{"compound": "orthorhombic Fe₃CoB₂", "space_group": "Fmm2", "system": "(110) surface, t_film = 5.4 Å", "method": "DFT (PBE)", "net magnetic moment μ [μB/atom]": 1.28}
{"compound": "δ′-NbN", "space_group": "P6₃/mmc", "method": "DFT (PBEsol)", "lattice parameter along the a axis [angstrom]": 2.957, "length of lattice vector c [angstrom]": 5.506, "experiment": "a = 2.967, c = 5.547 Å (δ', anti-NiAs type)"}
{"compound": "TiSi", "system": "(001) slab, thickness ≈ 10 Å, V substituted for the outermost Si", "method": "DFT (PBEsol)", "mean nearest-neighbour distance [angstrom]": 2.474, "thickness excluding van der Waals radii [angstrom]": 9.327, "first-neighbor distance from a substitutional site to the film's host atoms [angstrom]": 2.420}
{"compound": "monoclinic YNbO₄", "space_group": "P2₁", "method": "HSE06+D3(BJ)-ATM", "computed minimum vertical band gap [eV]": 4.384, "experiment": "YNbO4 (monoclinic fergusonite, C2/c): band gap 4.55 eV (powder, UV-vis diffuse reflectance)"}
{"compound": "1T-PtSe₂", "space_group": "P3̄m1", "system": "ultrathin sheet, 4-layer-thick film", "method": "PBE+D3(BJ)", "remark": "doubtful", "N(E) within ~0.2 eV of E_F [states/eV per atom]": 0.189}
{"compound": "Sr3CrN3", "space_group": "P63/m", "system": "(0001) surface, 5.2 Å film", "method": "PET-OMat-S (machine-learned potential)", "surface energy per unit area [J/m^2]": 0.45}
{"compound": "GaAl5P3As3", "space_group": "P3m1", "system": "neutral Ga-on-Al antisite (site 3 of 5), 48-atom cell", "method": "r2SCAN meta-GGA", "mean outward relaxation of the nearest neighbours around the defect [angstrom]": 0.001, "largest displacement of a host atom [angstrom]": 0.004}
{"compound": "monoclinic Sn₂Si₅Ge₇", "space_group": "Cm", "system": "Al substituting for Si (site 3 of 3), substitution level 1/10", "method": "DFT (PBEsol)", "remark": "doubtful: it relaxed to a cell whose proportions differ from the given one's by over 8%", "ΔE_sub [eV]": 0.15}
{"compound": "tetragonal NiIn₂", "space_group": "I4/mcm", "method": "DFT (PBEsol)", "lattice parameter along the a axis [angstrom]": 6.355, "length of lattice vector c [angstrom]": 5.369}
{"compound": "CaAl2Si2-type BaCd₂As₂", "space_group": "P3̄m1", "system": "(101̄1) surface, t_film = 10.6 Å", "method": "r2SCAN meta-GGA", "VBM depth below vacuum [eV]": 3.86}
{"compound": "MnAl", "space_group": "Pm-3m", "method": "DFT (PBEsol)", "N(E) within ~0.4 eV of E_F [states/eV per atom]": 0.927, "spin polarisation near the Fermi level [%]": -75.27, "highest spin magnetic moment among all atomic sites [μ_B]": 1.830, "experiment": "MnAl (τ, P4/mmm): ordered moment 1.94 μB (for Mn)"}
{"compound": "orthorhombic Ta₂W₃Ge₂Si₈", "space_group": "Fmm2", "system": "Bi substituting for Ge, x_Bi = 16.7%", "method": "DFT (PBEsol)", "N(E) within ~0.4 eV of E_F [states/eV per atom]": 0.259}
{"compound": "KO3Br", "space_group": "R3m", "system": "neutral K vacancy, 45-atom cell, from the pure elements", "method": "DFT (PBE)", "formation enthalpy [eV]": 5.12}
{"compound": "monoclinic Cd₂HgCl₆", "space_group": "C2/m", "system": "ultrathin sheet, 2-layer-thick film", "method": "HSE06@PBE", "CBM depth below vacuum [eV]": 4.59}
{"compound": "willemite-II Si3N4", "space_group": "I-43d", "system": "O substituting for N, 1 in 16", "method": "DFT (PBE)", "computed maximum bandgap in the neighbourhood of the Fermi energy [eV]": 3.725, "computed energy gap between occupied and unoccupied states [eV]": 0.000, "experiment": "undoped Si3N4 (amorphous): band gap 5.0 eV (298 K)"}
{"compound": "Ta2WSi6", "space_group": "C222", "system": "(001) surface, 6.5 Å film", "method": "r2SCAN meta-GGA", "N(E) within ~0.2 eV of E_F [states/eV per atom]": 0.727}
{"compound": "wurtzite BP", "system": "(101̄0) surface, t_film = 16.6 Å", "method": "r2SCAN meta-GGA", "CBM depth below vacuum [eV]": 4.42}
{"compound": "tetragonal RuIrO₄", "space_group": "P4̄2₁m", "system": "Bi substituting for Ru, substitution level 1/4", "method": "BLYP", "N(E) within ~0.4 eV of E_F [states/eV per atom]": 0.608}
{"compound": "PbSc2SnO6", "space_group": "R3", "method": "DFT-LDA", "computed bandgap energy [eV]": 2.26}
{"compound": "triclinic MnBi₂Se₂Te₂", "space_group": "P1", "system": "neutral Te interstitial, 28-atom supercell, referenced to the pure elements", "method": "r2SCAN+rVV10", "remark": "doubtful: it includes the strain energy of another functional's geometry", "formation enthalpy [eV]": 1.70}
{"compound": "tetragonal YCd₄SbS₂O₂", "space_group": "P4/mmm", "method": "DFT (PBEsol)", "remark": "doubtful: it includes the strain energy of another functional's geometry", "formation energy referenced to the P4/mmm phases of YCd₄SbO₄ and YCd₄SbS₄ [meV atom⁻¹]": 127.1}
{"compound": "Sn2SSe3", "space_group": "P-1", "system": "neutral Se vacancy (site 2 of 3), 24-atom cell, from the pure elements", "method": "PBE+D3(BJ)", "formation enthalpy [eV]": 1.39}
{"compound": "CdZnTe2", "space_group": "P3m1", "system": "(11-20) surface, 8.8 Å film", "method": "DFT (PBEsol)", "VBM depth below vacuum [eV]": 5.39}
{"compound": "orthorhombic Ti₂HfCN₂", "space_group": "Imm2", "system": "Mo substituting for Ti (site 1 of 2), substitution level 1/10", "method": "DFT (PBEsol)", "lattice parameter along the a axis [angstrom]": 3.085, "unit-cell edge length b [angstrom]": 4.332, "length of lattice vector c [angstrom]": 9.264, "mean distance between the dopant and its 6 nearest neighbours [angstrom]": 2.206, "change in average atomic volume [%]": 0.203}
{"compound": "MgO", "space_group": "Fm-3m", "system": "(110) surface, 6.0 Å film", "method": "HSE06 hybrid DFT", "VBM depth below vacuum [eV]": 5.64, "experiment": "MgO (Fm-3m): ionisation energy 9.1 eV (UPS)"}
{"compound": "cubic BAs", "system": "(110) surface, t_film = 16.9 Å", "method": "DFT (PBE)", "CBM depth below vacuum [eV]": 4.78}
{"compound": "triclinic Mg₃ZnSn₂Ge₂N₈", "space_group": "P1", "method": "PET-OMat-S (machine-learned potential)", "bulk modulus K [GPa]": 132}
{"compound": "orthorhombic NaAuPb", "space_group": "Fmmm", "method": "r2SCAN+rVV10+SOC", "computed bandgap energy [eV]": 0.00}
{"compound": "Ni2CuIn", "space_group": "P-6m2", "method": "PET-OMat-S (machine-learned potential)", "formation energy per atom [eV/atom]": 0.09}
{"compound": "monoclinic TaNbP₄", "space_group": "Cm", "system": "(010) surface, t_film = 6.5 Å", "method": "PW91", "computed bandgap energy [eV]": 0.00}
{"compound": "orthorhombic Si₄C₃Ge", "space_group": "Amm2", "system": "Sb substituting for Ge, substitution level 1/4", "method": "DFT (PBEsol)", "ΔE_sub [eV]": 1.78}
{"compound": "tetragonal BaSrHf₂O₆", "space_group": "I4̄2m", "system": "(100) surface, t_film = 11.7 Å", "method": "DFT (PBE)", "surface energy per unit area [J/m^2]": 1.15}